First-principles data

When HfPd5 in Cmmm is calculated with PBEsol (remark: without LO-TO splitting), the highest zone-center phonon frequency is 207 cm-1.
We ran GFN1-xTB (tight binding) on WSSe in C2/m (remark: without LO-TO splitting) and found that its highest zone-center phonon frequency is 386 cm-1. When WSSe (Janus 2H-type monolayer, P3m1) is measured, the highest zone-centre phonon is 423 cm⁻¹ (monolayer, 10 K, Raman).
When Hf6CO2 in P-31m is calculated with MACE-MPA-0 (machine-learned potential) (remark: without LO-TO splitting), the highest zone-center phonon frequency is 449 cm-1.
When LaPdGa2Si in Imm2 is calculated with PET-OMat-S (machine-learned potential) (remark: without LO-TO splitting), the highest zone-center phonon frequency is 310 cm-1.
We ran r2SCAN on wurtzite CdTe in P63mc (remark: without LO-TO splitting) and found that its highest zone-center phonon frequency is 142 cm-1. Experimentally, CdTe (F-43m) has a highest zone-centre phonon of 141 cm⁻¹ (Raman scattering).
When GaPt₂CaSr in Imm2 is calculated with HSE06 (remark: without LO-TO splitting), the highest zone-center phonon frequency is 212 cm-1.
We ran EAM (force field) on Fe₃Mo in I4/mmm (remark: doubtful: it relaxed to a cell whose proportions differ from the given one's by over 8%; without LO-TO splitting) and found that its highest zone-center phonon frequency is 272 cm-1.
We ran r2SCAN on Ca2O5I in C2 (remark: without LO-TO splitting) and found that its highest zone-center phonon frequency is 671 cm-1.